Compound	Space group	experiment	Theory	Remark	Average volume per atom [Å^3/atom]
Mn2CoNi	P4/mmm	-	CHGNet 0.3.0 (machine-learned potential)	-	12
TaMo3Ge4Si4	I4mm	-	MACE-MPA-0 (machine-learned potential)	-	15
Be2Br3Cl	Cm	-	rev-vdW-DF2	-	25
ordered Ta0.5Nb0.5Bi	Pc	-	PW91	-	23
RbKSn2O3	R-3m	-	LDA	-	21
MgCO3	Pnma	MgCO3 (R-3c): volume = 9.29 Å³/atom (diffraction)	SevenNet-0 (machine-learned potential)	-	10
B3 BeS	-	-	PET-MAD-S 1.6 (machine-learned potential)	-	14
CoPdGe2	Pmn21	-	PBEsol	-	14
HfZr2TiO8	I-42m	-	PBE	-	11
antiferrodistortive SrTiO3	-	volume = 11.84 Å³/atom (diffraction)	r²SCAN	-	12
VNbO5	P2/m	-	PBEsol	-	15
RhCuAl2	P4/mmm	-	PET-OMat-S (machine-learned potential)	-	13
ZrSnSSe3	Cm	-	PET-MAD-S 1.6+D3(BJ) (machine-learned potential)	-	25
rock-salt GdN	-	volume = 15.62 Å³/atom (diffraction)	PBEsol	-	15
ordered Na0.5Li0.5BaH3	I4/mmm	-	PBE	-	14
ordered Cd0.4Hg0.2Zn0.4S	R3m	-	r²SCAN	-	23
zinc-blende CdSe	-	CdSe (P63mc): volume = 28.05 Å³/atom (diffraction)	Stillinger-Weber (force field)	-	28
Ga4SbP3	P-43m	-	PBE	-	23
ScInN2	C2/m	-	LDA	-	12
CoCuAl2	Pmn21	-	EAM (force field)	doubtful: it relaxed to a cell whose proportions differ from the given one's by over 8%	14
LiAgIn2S4	C2	-	PET-MAD-S 1.6+D3(BJ) (machine-learned potential)	-	23
B2 LuAu	Pm-3m	volume = 21.35 Å³/atom (diffraction)	PET-OMat-S (machine-learned potential)	-	22
MoMn	Cmmm	-	PBEsol	-	13
hcp Sr	-	Sr (Fm-3m): volume = 56.32 Å³/atom (diffraction)	PET-OMat-S (machine-learned potential)	-	55
Ni2Cu2AlIn3	I4mm	-	PBE	-	16
TaNb2CN2	Imm2	-	PBEsol	-	11
ordered Sn0.5Ge0.25Si0.25N	Pma2	-	PBE	-	14
NaYAgIn	P4mm	-	PET-OMat-S (machine-learned potential)	-	25
SiCO4	P1	-	PBEsol	-	12
ordered Hf0.5Ti0.5SSe	P2/m	-	r2SCAN+D3(BJ)	-	22
GaPO4	I-4	GaPO4 (P3121): volume = 12.74 Å³/atom (293 K, diffraction)	PBEsol	-	15
Y4Hf3SnO14	R-3m	-	TPSS	-	13